Task: estimate the r²SCAN result for HgCd<sub>6</sub>S<sub>7</sub> (R3m, rhombohedral).
Answer: mean atomic volume 26 Å³ per atom

Task: estimate the r²SCAN result for W (Pm-3n, cubic) (-1% uniaxial strain along [110]).
Answer: mean atomic volume 16 Å³ per atom
Experimentally, unstrained W (Pm-3n) has a volume of 16.42 Å³/atom (diffraction).

Q: What does PET-MAD-S 1.6 (machine-learned potential) give for Hf<sub>6</sub>Sn<sub>2</sub>As (P-62m, hexagonal)?
A: The mean atomic volume is 21 Å³ per atom.

Task: estimate the HSE result for Cu<sub>2</sub>BiScSe<sub>4</sub> (Amm2, orthorhombic).
Answer: mean atomic volume 25 Å³ per atom

Task: estimate the GGA-PBEsol result for TiPtAl (P63/mmc).
Answer: mean atomic volume 15 Å³ per atom

Q: What does r²SCAN+rVV10 give for CdI2-type YbI2 (P-3m1)?
A: The mean atomic volume is 39 Å³ per atom.

Q: What does GGA-PBE give for Dy<sub>3</sub>V<sub>13</sub>C<sub>2</sub> (P6/mmm, hexagonal)?
A: The mean atomic volume is 15 Å³ per atom.

Q: What does PET-OMAD-S (machine-learned potential) give for Sr<sub>2</sub>Zn<sub>3</sub>Al (P-6m2, hexagonal) (-2% biaxial strain in the (11-20) plane)?
A: The mean atomic volume is 24 Å³ per atom.